Simulation summary

We ran DFT (PBEsol) on a two-dimensional structure of GeSb2Te4 (remark: doubtful) and found that its EA is 4.20 eV.
We ran DFT (r2SCAN) on CaZrO3 (R-3) (remark: doubtful: it includes the strain energy of another functional's geometry) and found that its formation enthalpy is -3.62 eV atom⁻¹. In the lab, CaZrO3 (Pnma) shows a formation enthalpy of -1765.2 kJ/mol (298 K).
When NaSb (P4/mmm) is calculated with WC, the computed energy band gap is 0.00 eV. Experiment gives NaSb (P21/c) a band gap of 0.82 eV.
When cubic Ag2O (Pn-3m) is calculated with DFT (r2SCAN), the atomic volume is 17.9 Å³/atom. In experiments on Ag2O (Pn-3m), the volume is 17.98 Å³/atom (diffraction).
We ran DFT (PBEsol) on K3BaSe2Cl (P4/mmm) and found that its effective mass of electrons is 0.35 m_e.
When WPI (P-6m2) is calculated with DFT (PBE), the density of states within about 0.2 eV of the Fermi energy is 0.585 states/eV per atom.
When ordered Ge0.375Si0.625 (Pmm2) (+4.5% biaxial strain parallel to (001), zero out-of-plane strain) is calculated with DFT (PBEsol), the average distance from each atom to its closest neighbor is 2.451 angstrom, the shortest bond length from Ge to its first coordination sphere is 2.472 angstrom and the maximum distance from Ge to its first-shell neighbors is 2.487 angstrom.
When NbMoTiVO8 (Cm) is calculated with DFT-LDA, the magnetic moment per atom is 0.08 μB/atom.
We ran DFT (PBEsol) on ordered Co2Hf0.5Zr0.5Si2 (P4/mmm) (+2.4% uniaxial deformation along [110]) and found that its computed energy band gap is 0.00 eV.
We ran DFT (PBE) on PtNi3GeSi3 (Pm) (-1% biaxial strain in the (010) plane) and found that its maximum distance from Pt to its first-shell neighbors is 2.817 angstrom and its lattice strain Δd/d_0 of the (010) planes is 1.238 %.
We ran DFT (PBEsol) on InGaNAs (P3m1) (+2.4% biaxial strain parallel to (0001), zero out-of-plane strain) and found that its average distance from each atom to its closest neighbor is 2.272 angstrom, its shortest bond length from In to its first coordination sphere is 2.178 angstrom and its maximum distance from In to its first-shell neighbors is 2.178 angstrom.
We ran DFT (PBEsol) on PdSe (P63/mmc) and found that its average band velocity magnitude at E_F is 4.685 10⁵ m/s.
We ran DFT (PBEsol) on alpha-Ta and found that its lattice parameter a is 3.281 angstrom, its mass per unit volume is 17.02 g/cc and its average distance from each atom to its closest neighbor is 2.841 angstrom. When Ta (Im-3m) is measured, a = 3.3 Å (bcc, 298 K) and the density is 16600 kg/m³ (at STP).
We ran DFT (PBE) on FeNi (Pm-3m) and found that its magnetic moment per atom is 1.74 μB/atom. In experiments on FeNi (alloy, Fm-3m), the saturation moment per atom is 1.64 μB (magnetic induction).
When tetragonal ZrO2 (-2.4% uniaxial deformation along [001]) is calculated with MACE-MPA-0 (machine-learned potential), the lowest optical-branch frequency at the BZ center (negative for an imaginary mode) is 44.40 cm⁻¹.
When zinc-blende GaP (F-43m) is calculated with DFT (PBEsol), the G_Hill is 53.54 GPa, the Young's modulus (Voigt–Reuss–Hill average) is 132.9 GPa, the C11 is 135.4 GPa, the C12 is 60.44 GPa and the C44 is 67.95 GPa. In experiments on GaP (F-43m), the shear modulus is 56.5 GPa, the Young's modulus is 140 GPa, the C11 is 141.2 GPa (cubic ZnS structure), the C12 is 62 GPa (cubic) and the C44 is 71.6 GPa (cubic, single crystal, 298 K).
We ran DFT (PBEsol) on ordered CoNiGe0.5Si1.5 (Pm) and found that its density of states within about 0.2 eV of the Fermi energy is 0.341 states/eV per atom.
We ran MACE-MPA-0 (machine-learned potential) on Ta2Si (P-3m1) and found that its formation enthalpy is 0.00 eV atom⁻¹. Experimentally, Ta2Si (tetragonal, I4/mcm) has a formation enthalpy of -125.6 kJ/mol, or -0.4339 eV/atom.
When ordered GaTe0.25Se0.5S0.25 (P3m1) (ordered P3m1 structure with 12% unlike-atom pairs) is calculated with r²SCAN+D4 (remark: doubtful: it includes the strain energy of another functional's geometry), the relative energy taking the P3m1 atomic ordering with 25% unlike-species pairs as zero is -0.364 meV/atom.
When 2H-MoTe2 (P63/mmc) is calculated with DFT-LDA (remark: without LO-TO splitting), the top zone-centre optical mode is 297 cm⁻¹. Measurements on it find a highest zone-centre phonon of 290 cm⁻¹ (micro-Raman).
When Li2F (P-3m1) is calculated with PET-OMAD-S (machine-learned potential), the atomic volume is 11.6 Å³/atom.
When AuCuHg2Si2 (F222) (at 10 GPa) is calculated with SevenNet-l3i5 (machine-learned potential), the atomic volume is 17.0 Å³/atom.
When Ge5C7 (Cm) is calculated with DFT (r2SCAN), the density of states within about 0.4 eV of the Fermi energy is 0.093 states/eV per atom.
When ordered Ga1.5Al0.5O3 (R3) (biaxial ε_∥ = -1%, (0001) plane) is calculated with DFT-LDA, the effective mass of electrons is 0.29 m_e.
When Pr2AuO4 (I4/mmm) is calculated with DFT (PBEsol), the mass per unit volume is 9.153 g/cc, the average distance from each atom to its closest neighbor is 2.224 angstrom, the lattice parameter a is 4.106 angstrom, the c is 11.68 angstrom and the ⟨d_NN⟩ (Pr site, 4-fold coordination) is 2.352 angstrom.
We ran DFT (PBEsol) on wurtzite GaAs (P63mc) (biaxial ε_∥ = +0.75%, (0001) plane) and found that its lattice parameter a is 4.040 angstrom, its c is 6.589 angstrom, its mass per unit volume is 5.157 g/cc, its average distance from each atom to its closest neighbor is 2.473 angstrom, its shortest bond length from Ga to its first coordination sphere is 2.473 angstrom and its maximum distance from Ga to its first-shell neighbors is 2.474 angstrom. When unstrained GaAs (P63mc) is measured, a = 3.989, c = 6.564 Å (powder). When unstrained GaAs (cubic, F-43m) is measured, the density is 5.32 g/cm³ (298 K).
We ran DFT (r2SCAN) on Co4Hf4Si7 (I4/mmm) and found that its atomic volume is 13.6 Å³/atom.
We ran DFT (PBE) on Y2Sc3InN6 (Cm) (-3.6% biaxial strain in the (001) plane) and found that its atomic volume is 12.2 Å³/atom.
We ran PBE0 on ScGaN2 (P3m1) and found that its computed minimum direct band gap is 3.878 eV.
When MgGe2ZrO5 (P3m1) (+1.5% biaxial strain parallel to (0001), zero out-of-plane strain) is calculated with DFT (r2SCAN), the m_h* (harmonic average over directions) is 4.067 m_e.
We ran DFT (PBE) on WTiC (R3m) and found that its product of resistivity and electron mean free path in the ab plane is 14.76 10⁻¹⁶ Ω m² and its out-of-plane (c-axis) ρλ product is 13.33 10⁻¹⁶ Ω m².
We ran DFT-LDA on Pb2CuTeO6 (I4/m) (biaxial ε_∥ = +2%, (001) plane) and found that its magnetic moment per atom is 0.00 μB/atom.